Within revTPSS, NbNiAl2 (I-4m2) (+2% uniaxial strain along [100]) is found to have a V/N of 15 A^3/atom.

Within GGA-PBE, cubic Cd4S3Se (#215) (uniaxial strain ε = -2% along [110]) is found to have a V/N of 27 A^3/atom.

MnCoNi2 (Pmmm) (+0.5% uniaxial strain along [001]) was studied in GGA-PBEsol, where its V/N equals 11 A^3/atom.

Within PET-OMat-S (machine-learned potential), hexagonal CdAg (#187) is found to have a V/N of 20 A^3/atom. Experimentally, CdAg (Pm-3m) has a volume of 18.46 Å³/atom (diffraction).